Calculated properties

[GGA-PBEsol] Al2Ga2B3As7 (I-4m2, no. 119), uniaxial strain ∥ [100]: -2.4%: lattice constant c = 38.35 Å, density = 4.860 g/cm³, mean distance to the nearest neighbour = 2.233 Å, shortest distance from Ga to its first shell of neighbours = 2.381 Å, longest distance from Ga to its first shell of neighbours = 2.394 Å, mean transverse strain = 0.457 %
[GGA-PBEsol] InBSb2 (P-4m2, no. 115), under biaxial strain of +2% in the (100) plane: lattice constant c = 6.297 Å, density = 5.922 g/cm³, mean distance to the nearest neighbour = 2.473 Å, shortest distance from In to its first shell of neighbours = 2.782 Å, longest distance from In to its first shell of neighbours = 2.788 Å, strain normal to the (100) plane = -2.094 %
[PBE+D3(BJ)] ordered ReSe1.5Te0.5 (P-3m1, no. 164) (remark: doubtful): lattice constant c = 26.03 Å
[GGA-PBEsol] Sn3Ag2Au (Fmm2, no. 42), uniaxial strain ∥ [100]: -3% (remark: doubtful): lattice constant c = 9.657 Å
[r²SCAN] SnTiBiLiO6 (R3, no. 146), uniaxial strain ∥ [11-20]: +1.5%: lattice constant c = 27.71 Å, density = 6.576 g/cm³, mean distance to the nearest neighbour = 1.992 Å, shortest distance from Li to its first shell of neighbours = 2.078 Å, longest distance from Li to its first shell of neighbours = 2.709 Å, mean transverse strain = -0.188 %
[rVV10] Hf2Si4C5 (R-3m, no. 166) (remark: doubtful): lattice constant c = 46.27 Å
[GGA-PBE] Sn6CuAu2Pt3 (P-3m1, no. 164) (remark: doubtful): lattice constant c = 16.64 Å
[GGA-PBE] GaAuMn6C2 (P4/mmm, no. 123), under biaxial strain of +0.5% in the (100) plane: lattice constant c = 7.802 Å, density = 8.610 g/cm³, mean distance to the nearest neighbour = 2.106 Å, shortest distance from C to its first shell of neighbours = 1.945 Å, longest distance from C to its first shell of neighbours = 1.973 Å, strain normal to the (100) plane = -0.471 %
[GGA-PBEsol] Li7InO4 (Pmmm, no. 47) (remark: doubtful): lattice constant c = 7.060 Å
[r²SCAN] Ta6CN2 (P312, no. 149), under biaxial strain of +1.6% in the (10-10) plane: lattice constant c = 5.001 Å, density = 15.12 g/cm³, mean distance to the nearest neighbour = 2.168 Å, shortest distance from C to its first shell of neighbours = 2.172 Å, longest distance from C to its first shell of neighbours = 2.204 Å, strain normal to the (10-10) plane = -1.160 %
[GGA-PBEsol] InLi2Sb (P4/mmm, no. 123), under biaxial strain of +0.8% in the (001) plane (remark: doubtful: the k-mesh, or the interpolation on it, may be too coarse): lattice constant c = 6.957 Å, density = 5.201 g/cm³, mean distance to the nearest neighbour = 2.951 Å, shortest distance from Sb to its first shell of neighbours = 2.940 Å, longest distance from Sb to its first shell of neighbours = 2.940 Å, strain normal to the (001) plane = -0.573 %
[r²SCAN] calcite-type GaBO3, under biaxial strain of +3% in the (10-10) plane: lattice constant c = 14.62 Å, density = 4.778 g/cm³, mean distance to the nearest neighbour = 1.502 Å, shortest distance from Ga to its first shell of neighbours = 1.984 Å, longest distance from Ga to its first shell of neighbours = 2.077 Å, strain normal to the (10-10) plane = -1.717 %; vs measured: unstrained GaBO3 (R-3c): a = 4.566, c = 14.176 Å (100 K, diffraction)
[GGA-PBEsol] TaLuO4 (P-4m2, no. 115), at p = 6 GPa (remark: doubtful): lattice constant c = 5.155 Å, mean distance to the nearest neighbour = 2.064 Å, longest distance from O to its first shell of neighbours = 2.508 Å
[r²SCAN] VO2 (I4/mmm, no. 139), under biaxial strain of -0.5% in the (100) plane: lattice constant c = 5.764 Å, density = 1.962 g/cm³, mean distance to the nearest neighbour = 1.767 Å, shortest distance from V to its first shell of neighbours = 1.765 Å, longest distance from V to its first shell of neighbours = 1.772 Å, strain normal to the (100) plane = 0.876 %; vs measured: unstrained VO2 (monoclinic, P21/c): density 4.65 g/cm³ (X-ray density)
[GGA-PBEsol] TiPbO2S (Pmm2, no. 25), at p = 3 GPa (remark: doubtful): lattice constant c = 4.118 Å
[GGA-PBEsol] AuPt (R-3m, no. 166) (remark: doubtful): lattice constant c = 14.04 Å
[r²SCAN] Sn2HgPb2Te5 (P4mm, no. 99), under biaxial strain of +1% in the (001) plane: lattice constant c = 16.02 Å, density = 7.655 g/cm³, mean distance to the nearest neighbour = 3.107 Å, shortest distance from Hg to its first shell of neighbours = 2.898 Å, longest distance from Hg to its first shell of neighbours = 3.200 Å, strain normal to the (001) plane = -0.242 %
[GGA-PBEsol] InScO3 (P63/mmc, no. 194), under biaxial strain of +1.5% in the (10-10) plane: lattice constant c = 12.72 Å, density = 5.319 g/cm³, mean distance to the nearest neighbour = 2.087 Å, shortest distance from In to its first shell of neighbours = 2.214 Å, longest distance from In to its first shell of neighbours = 2.255 Å, strain normal to the (10-10) plane = -1.483 %
[r²SCAN] Cu5FBr4 (I4/mmm, no. 139), at p = 9 GPa (remark: doubtful): lattice constant c = 4.964 Å, shortest distance from Br to its first shell of neighbours = 2.404 Å
[GGA-PBE] LuAl3O6 (R3), +1.5% biaxial strain in the (11-20) plane: lattice constant c = 13.62 Å, density = 5.798 g/cm³, mean distance to the nearest neighbour = 1.924 Å, shortest distance from Lu to its first shell of neighbours = 2.140 Å, longest distance from Lu to its first shell of neighbours = 2.386 Å, strain normal to the (11-20) plane = -1.059 %
[GGA-PBE] Au4V (I4/m, no. 87), under biaxial strain of +1.2% in the (110) plane: lattice constant c = 4.092 Å, density = 16.07 g/cm³, mean distance to the nearest neighbour = 2.855 Å, shortest distance from V to its first shell of neighbours = 2.868 Å, longest distance from V to its first shell of neighbours = 2.931 Å, strain normal to the (110) plane = -1.428 %; vs measured: unstrained Au4V (Ni4Mo type, I4/m): c = 3.98 Å (ordered, body-centred tetragonal cell)
[GGA-PBEsol] Al4AsSb3 (R3m) (remark: doubtful): lattice constant c = 83.81 Å
[rev-vdW-DF2] B2NSb (P-6m2, no. 187) (remark: doubtful): lattice constant c = 6.292 Å
[GGA-PBE] A-type Pr2O3 (P-3m1, no. 164), under biaxial strain of +2% in the (10-10) plane: lattice constant c = 6.128 Å, density = 7.030 g/cm³, mean distance to the nearest neighbour = 2.358 Å, shortest distance from Pr to its first shell of neighbours = 2.309 Å, longest distance from Pr to its first shell of neighbours = 2.742 Å, strain normal to the (10-10) plane = -2.076 %; vs measured: unstrained Pr2O3 (P-3m1): a = 3.85, c = 6 Å (powder X-ray diffraction); unstrained Pr2O3 (trigonal, P-3m1): density 6.88 g/cm³
[GGA-PBE] gamma-WO3, uniaxial strain ∥ [001]: -1.6%: lattice constant c = 7.743 Å; vs measured: WO3 (monoclinic, P21/c): a = 7.297, b = 7.528, c = 7.68 Å (powder, P21/n setting, XRD Rietveld refinement, on the paper's own axes)
[GGA-PBEsol] Sr2ZrRuO6 (I4/m), +2.4% uniaxial strain along [100]: lattice constant c = 8.043 Å, density = 5.958 g/cm³, mean distance to the nearest neighbour = 2.110 Å, shortest distance from Ru to its first shell of neighbours = 1.967 Å, longest distance from Ru to its first shell of neighbours = 1.983 Å, mean transverse strain = -0.688 %
[GGA-PBEsol] Ce (P63/mmc, no. 194): lattice constant c = 5.662 Å
[GGA-PBE] Cu2H2OS (Pm, no. 6), uniaxial strain ∥ [010]: -1.6% (remark: doubtful): lattice constant c = 4.474 Å
[PBE+D3(BJ)] SnCuO2 (P4mm, no. 99), uniaxial strain ∥ [100]: -1.5%: lattice constant c = 4.074 Å, density = 5.918 g/cm³, mean distance to the nearest neighbour = 2.023 Å, shortest distance from Sn to its first shell of neighbours = 2.249 Å, longest distance from Sn to its first shell of neighbours = 2.265 Å, mean transverse strain = 0.686 %
[GGA-PBE] Ag6SiMoO8 (R3, no. 146), under biaxial strain of +1.5% in the (10-10) plane: lattice constant c = 10.25 Å, density = 5.859 g/cm³, mean distance to the nearest neighbour = 1.900 Å, shortest distance from O to its first shell of neighbours = 1.663 Å, longest distance from O to its first shell of neighbours = 1.808 Å, strain normal to the (10-10) plane = -2.222 %
[GGA-PBE] ordered W0.75Mo0.25O3 (P4, no. 75), under biaxial strain of -2% in the (001) plane (remark: doubtful): lattice constant c = 8.221 Å, shortest distance from W to its first shell of neighbours = 1.733 Å, strain normal to the (001) plane = 1.219 %
[PBE+D3(BJ)] ReW3Se8 (P-6m2, no. 187), uniaxial strain ∥ [11-20]: +0.8%: lattice constant c = 25.42 Å, density = 9.564 g/cm³, mean distance to the nearest neighbour = 2.529 Å, shortest distance from Se to its first shell of neighbours = 2.519 Å, longest distance from Se to its first shell of neighbours = 2.538 Å, mean transverse strain = -0.142 %